Calculated properties

CuIn (Pm-3m) by r2SCAN -> density of states within about 0.2 eV of the Fermi level 0.382 states/eV per atom, mean Fermi velocity 10.88 10⁵ m/s
WC-type ZrTe by SevenNet-l3i5 (machine-learned potential) -> energy of formation -0.86 eV/atom
W4MoN5 (Cm) by LDA (VWN) -> density of states within about 0.2 eV of the Fermi level 0.528 states/eV per atom
Ca2ZrTiO6 (P4mm) by PBE (remark: doubtful: it includes the strain energy of another functional's geometry) -> energy of formation -3.13 eV/atom
TiS2 (P-3m1), +3% biaxial strain in the (0001) plane by GFN1-xTB (tight binding) (remark: doubtful: it relaxed to a cell whose proportions differ from the given one's by over 8%; without LO-TO splitting) -> top optical phonon 301 cm-1
Ba2ZrTiO6 (Fm-3m) by PBEsol -> volume 13.6 Å³/atom
GeSSe, two-dimensional crystal by HSE06 (remark: doubtful: the step to a band edge, which was taken from another method's bands, may not hold here) -> electron affinity 5.55 eV
Ga2PBr (P-6m2) by LDA -> volume 27.6 Å³/atom
ScInN2 (R-3m) by PET-MAD-S 1.6 (machine-learned potential) -> bulk modulus 193 GPa
calcite-type VBO3 (R-3c), +2.4% biaxial strain in the (0001) plane by PET-OMat-S (machine-learned potential) -> volume 9.6 Å³/atom; vs experimental value: unstrained VBO3 (R-3c): volume 8.64 Å³/atom (diffraction)
PbGeSi4 (Imm2) by PET-MAD-S 1.6 (machine-learned potential) -> volume 23.7 Å³/atom
CsLiSO (P3m1), on the lattice of RbLiSO by AM05 -> mean electron mass 0.74 m_e
In4PAs3 (Pc) by r2SCAN -> hole mass (harmonic mean over directions) 0.100 m_e
Cd4SSeTe2 (C2/m) by PBE -> energy of formation -0.37 eV/atom
SnGeSi4N8 (Pm) by PBE0@PBE -> calculated band gap 4.80 eV
AgCd2AlTe4 (Pmm2) by r2SCAN -> lattice constant a 4.526 Å, lattice constant b 9.099 Å, lattice constant c 6.453 Å, density 5.437 g/cm³, mean distance to the nearest neighbour 2.690 Å
delafossite CuRhO2 (R-3m) by GW (G₀W₀@PBE) -> calculated smallest direct gap 1.773 eV
WS2, two-dimensional crystal by PBE -> work function 5.67 eV
NiClI (R3m), at 4 GPa by LDA (remark: doubtful) -> volume 19.5 Å³/atom
ZrSiO4 (I41/amd), +1.5% uniaxial strain along [001] by PBEsol -> calculated smallest direct gap 4.998 eV
Ca3LaGe8 (P-4m2) by PBE -> volume 24.3 Å³/atom
rutile GeO2, -3% biaxial strain in the (001) plane, other dimensions held by PBE -> calculated smallest direct gap 1.852 eV; vs experimental value: unstrained GeO2 (rutile, P42/mnm): band gap 4.68 eV (10 K, optical absorption)
Pb2HfZrO6 (P4/mmm), at 6 GPa by PBEsol -> lattice constant a 4.081 Å, lattice constant c 8.165 Å, density 9.526 g/cm³, mean distance to the nearest neighbour 2.205 Å, shortest distance from Zr to its first shell of neighbours 2.041 Å, longest distance from Zr to its first shell of neighbours 2.054 Å
WAs2O7 (P21/c) by HSE06@PBE -> calculated smallest direct gap 4.219 eV